DFT results

Li4Ag3 (I4/mmm) by PET-OMAD-S (machine-learned potential) (remark: without LO-TO splitting) => maximum zone-center phonon frequency (no LO-TO splitting) 384 cm⁻¹
AgGa₃Y₂Zn₄ (No. 115) by SCAN => theoretical bandgap 0.00 eV
OSb₂Yb₄ (No. 139) by PBEsol+SOC (remark: 4f levels left out) => theoretical minimum direct energy gap 0.452 eV
BrClFH₃Pb (No. 62) by r2SCAN+D3(BJ) => electron effective mass 1.69 m₀
As₂CuLuMg (No. 156) by PBEsol (remark: doubtful: the gap is so narrow that the bands may be inverted) => electron effective mass 0.48 m₀
MoO₈WZr (No. 8) by GW (G0W0@PBE) => theoretical minimum direct energy gap 4.494 eV
Cr₂MoN₄V (No. 187), P-6m2 order with 9% unlike pairs by r²SCAN => electronic DOS in a window of about ±0.4 eV centered on the Fermi energy 0.557 states/eV per atom, energy measured from that of the P6̄m2 ordering with an unlike-pair fraction of 18% 35.95 meV atom⁻¹
CoIr₂PdSi₂ (No. 156), -2% biaxial strain in the (0001) plane by PET-OMat-S (machine-learned potential) => strain energy Es 12.22 meV atom⁻¹, mean in-plane stress (negative in compression) -7.312 GPa
C₁₀CdMn₂O₁₀ (No. 2) by vdW-DF-C09 (remark: doubtful) => electron effective mass 3.09 m₀
Ba5Mg (C2/m) by PBEsol => electronic DOS in a window of about ±0.2 eV centered on the Fermi energy 1.506 states/eV per atom, Voigt–Reuss–Hill shear modulus 6.81 GPa, VRH Young's modulus 16.54 GPa, Poisson's ratio νH in the Hill approximation 0.214, polycrystalline longitudinal sound velocity 2.213 km/s, shear sound speed (polycrystalline) 1.335 km/s
Al₂Ca₃Ga₄ (No. 12) by PET-MAD-S 1.6 (machine-learned potential) => lowest q = 0 optical phonon frequency ν_opt (minus sign if imaginary) 61.13 cm⁻¹
CaGe₂Rh₃ (No. 191) by r²SCAN (remark: doubtful: the k-mesh, or the interpolation on it, may be too coarse) => electronic DOS in a window of about ±0.2 eV centered on the Fermi energy 0.300 states/eV per atom
In5P2Bi2Sb (C2), +1.5% biaxial strain in the (001) plane by r²SCAN => length of lattice vector a 14.37 Å, length of lattice vector b 6.473 Å, cell length c 10.08 Å, density 5.976 g/cm^3, mean nearest-neighbor separation 2.679 Å, minimum first-shell distance around Sb 2.842 Å
carbon diselenide (No. 136), at 6 GPa by LDA => theoretical bandgap 0.81 eV
NbCo2NiSi5 (P3m1) by r²SCAN => length of lattice vector a 3.827 Å, cell length c 9.531 Å, density 5.629 g/cm^3, mean nearest-neighbor separation 2.315 Å, minimum first-shell distance around Si 2.274 Å, longest center-to-vertex distance in the Si coordination polyhedron 2.791 Å
Al₄Ga₂P₃Sb₃ (No. 115), -3.6% biaxial strain in the (001) plane, other dimensions held by rMGGAC => theoretical bandgap 0.97 eV
NiSiV (No. 189) by AM05 (remark: not the ground state; doubtful) => ΔEf -0.63 eV/atom
Al₂NiRu₂ (No. 107) by r²SCAN => ΔEf -0.46 eV/atom
TiIr (Pm-3m), at 8 GPa by r²SCAN => electronic DOS in a window of about ±0.2 eV centered on the Fermi energy 1.657 states/eV per atom
C₇H₅NO₅ (No. 2), +0.8% biaxial strain in the (100) plane by r2SCAN+D3(BJ) => V/N 9.6 Å³ per atom; vs observed: unstrained C7H5NO5 (P-1): volume = 9.91 Å³/atom (120 K, diffraction)
C₂H₅O₃Re (No. 14), at 1.5 GPa by rVV10 (remark: doubtful) => electron effective mass 4.15 m₀
YCo2Si2 (I4/mmm), at 10 GPa by r²SCAN => volumetric change -5.459 %
Co₃MnPd (No. 44), -3.6% biaxial strain in the (010) plane by MACE-MPA-0 (machine-learned potential) => V/N 12.0 Å³ per atom
Bi₂O₆Pb (No. 162) by r²SCAN => electron effective mass 0.39 m₀
Co₃MnPd₃Pt (No. 99), on the lattice of MnFe3Co3Pt by PBEsol+DMFT => maximum long-time d-shell magnetic moment in the paramagnetic phase 3.318 Bohr magnetons, largest instantaneous d-electron local moment 3.538 Bohr magnetons
rock-salt gallium phosphide by TPSS => electronic DOS in a window of about ±0.2 eV centered on the Fermi energy 0.539 states/eV per atom, average vF 8.039 10⁵ m/s
CoSiTi (No. 62) by MN15-L => electronic DOS in a window of about ±0.4 eV centered on the Fermi energy 0.693 states/eV per atom
Al₄Co₃Rh (No. 229) by MACE-MPA-0 (machine-learned potential) => K0 194 GPa
CY₅ (No. 166), +2.4% uniaxial strain along [1-100] by PBEsol => electronic DOS in a window of about ±0.2 eV centered on the Fermi energy 1.105 states/eV per atom, strain energy Es 4.017 meV atom⁻¹, applied uniaxial stress (σ > 0 for tension) 2.103 GPa
Co₂MnPb (No. 225), +0.75% uniaxial strain along [001] by LDA => theoretical bandgap 0.00 eV
FeGa₂Ti₂ (No. 127) by r²SCAN => total magnetic moment per atom 0.24 Bohr magnetons per atom
Al₄As₃B₂N₂P (No. 1), at 5 GPa by HSE06 => length of lattice vector a 5.881 Å, length of lattice vector b 5.966 Å, cell length c 5.965 Å, density 4.015 g/cm^3, mean nearest-neighbor separation 1.848 Å, minimum first-shell distance around B 1.531 Å